Simulation summary

a hybrid's calculation of manganese's light (HSE06 ΔSCF on r2SCAN+U's structure, scaled to measurement) predicts that LiCaCd(BF4)F4 (I-4m2) has an energy of Mn²⁺'s emission of 2.16 eV.